| Crystal | Space group | System | Theory | Result | lab value |
|---|---|---|---|---|---|
| Mo-Ir compound MoIr | P-3m1, No. 164 | - | PBEsol | density of states within about 0.2 eV of the Fermi level 0.800 states/eV per atom; mean Fermi velocity 4.818 10⁵ m/s; Drude plasma energy (mean over directions) 6.482 eV; Drude plasma energy (in the basal plane) 7.132 eV; Drude plasma energy (along c) 4.933 eV; resistivity times mean free path, ρλ (mean over directions) 6.981 10⁻¹⁶ Ω m² | - |
| niobium molybdenum nitride NbMo3N4 | P-6m2, No. 187 | - | r2SCAN | density of states within about 0.2 eV of the Fermi level 0.331 states/eV per atom; shear modulus (Hill average) 229.2 GPa; Young's modulus (Hill average) 566.6 GPa; elastic constant C11 618.9 GPa; elastic constant C12 193.7 GPa; elastic constant C13 216.6 GPa | - |
| Cu-Al compound CuAl | Pmmn, No. 59 | - | r2SCAN | density of states within about 0.2 eV of the Fermi level 0.225 states/eV per atom; mean Fermi velocity 8.344 10⁵ m/s; Drude plasma energy (mean over directions) 6.617 eV | - |
| AlB2-type zirconium boride | - | +0.8% [11-20] uniaxial strain | PBE | density of states within about 0.2 eV of the Fermi level 0.100 states/eV per atom; energy relative to the unstrained cell 1.029 meV/atom; uniaxial stress, positive in tension 4.193 GPa | - |
| ZrW2 | Fd-3m | +1% biaxial strain in the (110) plane | AM05 | density of states within about 0.2 eV of the Fermi level 0.461 states/eV per atom | - |
| AgCd | Pm-3m | - | LDA | density of states within about 0.2 eV of the Fermi level 0.242 states/eV per atom; mean Fermi velocity 14.78 10⁵ m/s; shear modulus (Hill average) 22.04 GPa; Young's modulus (Hill average) 62.14 GPa; elastic constant C11 118.1 GPa; elastic constant C12 113.5 GPa | - |
| RuNbN2 | P-6m2 | on the lattice of TaNbN2 | PBE | density of states within about 0.2 eV of the Fermi level 0.926 states/eV per atom; mean Fermi velocity 2.612 10⁵ m/s | - |
| molybdenum titanium nitride MoTiN2 | P-6m2, No. 187 | at the lattice parameters of HfTiN2 | PBE | density of states within about 0.2 eV of the Fermi level 0.690 states/eV per atom; mean Fermi velocity 3.138 10⁵ m/s | - |
| C16 Al2Cu | - | at p = 1.5 GPa | PBEsol | density of states within about 0.2 eV of the Fermi level 0.335 states/eV per atom; shear modulus (Hill average) 45.14 GPa; Young's modulus (Hill average) 119.8 GPa; elastic constant C11 190.8 GPa; elastic constant C12 83.81 GPa; elastic constant C13 70.88 GPa | Al2Cu (I4/mcm) at ambient pressure: shear modulus 41.4 GPa (4.2 K, ultrasonic pulse-echo), Young's modulus 110 GPa |
| lanthanum nickel silicide LaNi2Si2 | I4/mmm, No. 139 | - | PBEsol | density of states within about 0.2 eV of the Fermi level 0.774 states/eV per atom; Drude plasma energy (mean over directions) 4.595 eV; Drude plasma energy (in the basal plane) 4.234 eV; Drude plasma energy (along c) 5.241 eV; resistivity times mean free path, ρλ (mean over directions) 11.18 10⁻¹⁶ Ω m²; resistivity times mean free path, ρλ (in the basal plane) 12.12 10⁻¹⁶ Ω m² | - |
| ZrMoSi2 | R-3m | - | PBE | density of states within about 0.2 eV of the Fermi level 0.632 states/eV per atom; mean Fermi velocity 3.496 10⁵ m/s | - |
| hafnium tantalum niobium nitride HfTaNb2N4 | P-6m2, No. 187 | - | PBEsol | density of states within about 0.2 eV of the Fermi level 0.183 states/eV per atom; shear modulus (Hill average) 202.4 GPa; Young's modulus (Hill average) 503.8 GPa; elastic constant C11 612.6 GPa; elastic constant C12 203.2 GPa; elastic constant C13 168.1 GPa | - |
| Ti-Mo-Pt compound TiMo5Pt2 | P-4m2, No. 115 | - | r2SCAN+rVV10 | density of states within about 0.2 eV of the Fermi level 1.015 states/eV per atom | - |
| niobium dicarbide | P6/mmm, No. 191 | - | PBEsol | density of states within about 0.2 eV of the Fermi level 0.444 states/eV per atom; mean Fermi velocity 8.397 10⁵ m/s; Drude plasma energy (mean over directions) 10.23 eV; Drude plasma energy (in the basal plane) 10.10 eV; Drude plasma energy (along c) 10.48 eV; resistivity times mean free path, ρλ (mean over directions) 4.245 10⁻¹⁶ Ω m² | - |
| L12 PtCu3 | - | -0.75% isotropic strain within the (111) plane | r2SCAN | density of states within about 0.2 eV of the Fermi level 0.419 states/eV per atom; mean Fermi velocity 5.669 10⁵ m/s; Drude plasma energy (mean over directions) 6.840 eV; Drude plasma energy (in the basal plane) 6.944 eV; Drude plasma energy (along c) 6.627 eV; resistivity times mean free path, ρλ (mean over directions) 8.817 10⁻¹⁶ Ω m² | - |
| hcp metallic silver | - | +2% [1-100] uniaxial strain | PBEsol | density of states within about 0.2 eV of the Fermi level 0.289 states/eV per atom; mean Fermi velocity 12.87 10⁵ m/s; Drude plasma energy (mean over directions) 9.009 eV; resistivity times mean free path, ρλ (mean over directions) 8.332 10⁻¹⁶ Ω m²; uniaxial stress, positive in tension 1.966 GPa | unstrained Ag (Fm-3m): plasma energy 9.12 eV (Drude model) |